Simulation summary

triclinic Na2AgTlBr5Cl (P1, #1) / PET-OMat-S (machine-learned potential) / volume per atom 30.1 Å3/atom
TaPd2 (Cmcm), +1.6% biaxial strain in the (001) plane / PBEsol / volume per atom 15.7 Å3/atom; vs observed: unstrained TaPd2 (Immm): volume = 15.36 Å³/atom (diffraction)
A15 Zr3Au / rMS-RPBEl / volume per atom 20.8 Å3/atom; vs observed: volume = 20.64 Å³/atom (diffraction)
Ta3VGa4 (Cm) / r2SCAN / volume per atom 15.7 Å3/atom
orthorhombic ordered InP0.2As0.8 (Imm2, #44) / PET-MAD-S 1.6 (machine-learned potential) / volume per atom 27.9 Å3/atom
hexagonal Ba2Mg2P2O (P63/mmc, #194) / r2SCAN / volume per atom 23.7 Å3/atom
orthorhombic barium disilicide / SG4 / volume per atom 27.4 Å3/atom; vs observed: volume = 29.03 Å³/atom (diffraction)
Heusler TiPd2Sn / PET-MAD-S 1.6 (machine-learned potential) / volume per atom 16.5 Å3/atom
tetragonal ordered Hg0.5Zn0.5Se (I-42d, #122), 4.5 GPa / HSE06 / volume per atom 24.3 Å3/atom
rhombohedral CoZnSn2O6 (R3, #146) / BEEF-vdW / volume per atom 12.0 Å3/atom
orthorhombic Cs3TaO2S2 (Imm2, #44) / PET-OMAD-S (machine-learned potential) (remark: doubtful: it relaxed to a cell whose proportions differ from the given one's by over 8%) / volume per atom 36.3 Å3/atom
tetragonal Ag2Cu2TiTe4 (I-42m, #121), +1.5% biaxial strain parallel to (001) / PBEsol / volume per atom 25.8 Å3/atom
CaNi2PdZn2 (P-3m1) / PBEsol / volume per atom 15.6 Å3/atom
cubic ZrMnCoGe (F-43m, #216), +1.5% biaxial strain parallel to (001) / r2SCAN+rVV10 / volume per atom 13.7 Å3/atom
anticotunnite lithia, ε_[100] = +0.8%, uniaxial / r2SCAN (remark: doubtful: the cell may not be fully relaxed) / volume per atom 7.6 Å3/atom; vs observed: unstrained Li2O (Fm-3m): volume = 8.19 Å³/atom (diffraction)
tetragonal ordered AlAs0.5Sb0.5 (P-4m2, #115), -2.4% biaxial strain parallel to (001) / HSE06 / volume per atom 25.3 Å3/atom